Calculated properties

Ti₄P₃ in I4̄3d by RPBE//rev-vdW-DF2 (remark: not checked against measurements) => energy of formation (from solid Ti and black phosphorus) -1.14 eV/atom
Zr5Al4 in P63/mcm by optB88-vdW//rev-vdW-DF2 => energy of formation -0.43 eV/atom; vs measured: formation enthalpy -468 kJ/mol, or -0.5389 eV/atom (Knudsen effusion)
cubic Sc₂O₃ by rev-vdW-DF2 (remark: not checked against measurements) => energy of formation -3.74 eV/atom; vs measured: formation enthalpy -1908 kJ/mol (298 K, Kubaschewski thermochemical tables)
Ta₃Br₇ in Cmce by RPBE//rev-vdW-DF2 (remark: not checked against measurements) => energy of formation (from solid Ta and Br₂ gas) -0.84 eV/atom
Zr2P in Cmmm by r²SCAN+rVV10//rev-vdW-DF2 (remark: not checked against measurements) => energy of formation (from solid Zr and black phosphorus) -1.22 eV/atom
rock-salt HfN in Fm-3m by RPBE//rev-vdW-DF2 (remark: not checked against measurements) => energy of formation -1.46 eV/atom; vs measured: formation enthalpy -88.24 kcal/mol, or -1.913 eV/atom (cubic)
PdBr₂ in C2/c by r²SCAN+rVV10//rev-vdW-DF2 (remark: not checked against measurements; counts from a falsely ferromagnetic state of an element; has imaginary modes) => energy of formation (from solid Pd and Br₂ gas) -0.59 eV/atom
alpha-Al₂O₃ in R3̄c by optB88-vdW//rev-vdW-DF2 (remark: not checked against measurements) => energy of formation -3.33 eV/atom; vs measured: formation enthalpy -1675.7 kJ/mol, or -3.4735 eV/atom (α)
NiP in Pbca by optB88-vdW//rev-vdW-DF2 (remark: not checked against measurements) => energy of formation (from solid Ni and black phosphorus) -0.42 eV/atom
Pd7P3 in R-3 by rev-vdW-DF2 (remark: not checked against measurements; counts from a falsely ferromagnetic state of an element) => energy of formation (from solid Pd and black phosphorus) -0.46 eV/atom
IrP₂ in P2₁/c by r²SCAN+rVV10//rev-vdW-DF2 (remark: not checked against measurements) => energy of formation (from solid Ir and black phosphorus) -0.83 eV/atom
Ni2Si in Pnma by rev-vdW-DF2 => energy of formation -0.53 eV/atom; vs measured: formation enthalpy -34.1 kcal/mol (orthorhombic, 298 K)
VP4 in C2/c by optB88-vdW//rev-vdW-DF2 (remark: not checked against measurements) => energy of formation (from solid V and black phosphorus) -0.37 eV/atom
Hf₂Zn in I4/mmm by rev-vdW-DF2 (remark: not checked against measurements) => energy of formation -0.18 eV/atom
Ru2B3 in P63/mmc by rev-vdW-DF2 (remark: not checked against measurements) => energy of formation -0.33 eV/atom
hexagonal NbSi₂ by optB88-vdW//rev-vdW-DF2 => energy of formation -0.41 eV/atom; vs measured: formation enthalpy -138 kJ/mol (298 K)